Simulation summary

CuZn2GaS4 (I-42m) | SevenNet-0 (machine-learned potential) | V/N: 19.7 Å³ per atom [measured: volume 19.03 Å³/atom (299 K, diffraction)]
ordered Na$_{0.5}$Li$_{0.5}$NbO$_3$ (R3), Pb-for-Li substitution (PbLi), sublattice concentration 1/4 | PBE (remark: doubtful) | ΔE$_{sub}$: 3.15 eV
Hf$_5$ZrN$_6$(10-10) surface (P-62m), thickness t = 9.5 Å | PBE | work function φ: 3.98 eV
BiYO$_3$(11-20) surface (P3m1), thickness t = 3.8 Å | HSE06@PBE | calculated band-gap energy: 4.68 eV [measured: BiYO3 (defective fluorite-type cubic, Fm-3m): smallest direct gap 3.6 eV (film, spectroscopic ellipsometry and optical transmission)]
RuSeTe(100) surface (Pmn2$_1$), thickness t = 9.8 Å | r2SCAN | E$_{vac}$ − E$_{CBM}$: 4.84 eV
SnGe15 (P3m1), neutral Ge vacancy (site 4 of 15), 48-atom cell, Sn-rich | SevenNet-l3i5 (machine-learned potential) | energy of formation: 1.63 eV
NiAs-type MgS (P63/mmc), Ag substituting for Mg, 1 in 18 | PBE | calculated energy gap between occupied and unoccupied states: 0.000 eV
R8 Ge (R-3), (11-20) surface, 12.3 Å film, hydrogen-capped | PBE | ionization potential (IP): 4.23 eV
ZrSSe (P3m1), sheet, 1 layer | PET-OMat-S (machine-learned potential) (remark: doubtful: it includes the strain energy of another functional's geometry) | ΔE$_f$: -1.46 eV atom⁻¹
Ti$_4$CN(100) surface (I-4m2), thickness t = 6.2 Å | PBEsol | surface energy per unit area: 2.06 J/m2
CoPd(11-20) surface (R-3m), thickness t = 8.0 Å | LDA (remark: doubtful: it includes the strain energy of another functional's geometry) | surface energy per unit area: 2.45 J/m2
K$_2$NaCl$_3$ (I4/mmm) | HSE06@PBE | calculated band-gap energy: 6.11 eV
GaAlAsSb (Pm), Ge substituting for Ga (site 2 of 2), 25% Ge | r2SCAN | lattice parameter a: 6.895 angstrom | b-axis length: 4.189 angstrom | unit cell dimension c: 7.249 angstrom | average of the 4 shortest interatomic distances from the doping site: 2.614 angstrom | volume change per atom: 1.031 %
titanium monosilicide (Cmmm), Hf-for-Ti substitution (HfTi), with 6.25% hafnium | r2SCAN | lattice parameter a: 3.648 angstrom | b-axis length: 4.217 angstrom | unit cell dimension c: 3.804 angstrom | average of the 12 shortest interatomic distances from the doping site: 2.818 angstrom | volume change per atom: 1.552 %
lanthanum lutetium oxide(11-20) surface (P3m1), thickness t = 5.6 Å | HSE06 | calculated band-gap energy: 3.54 eV [measured: bulk LaLuO3 (perovskite, Pnma): optical gap 5.6 eV]
ordered In$_{0.2}$Ga$_{0.2}$Al$_{0.6}$P$_{0.4}$As$_{0.6}$ (Cm) | PBE | density ρ: 3.899 g/cm^3 | average nearest-neighbour interatomic distance: 2.430 angstrom | lattice parameter a: 13.42 angstrom | b-axis length: 4.055 angstrom | unit cell dimension c: 9.927 angstrom | β (conventional cell): 119.4 °